## hexagonal ZnSe [P6$_{3}$/mmc]
r²SCAN+D3(BJ) results
volume: 18.6 Å³ per atom
measured: ZnSe (F-43m): volume = 22.76 Å³/atom (diffraction)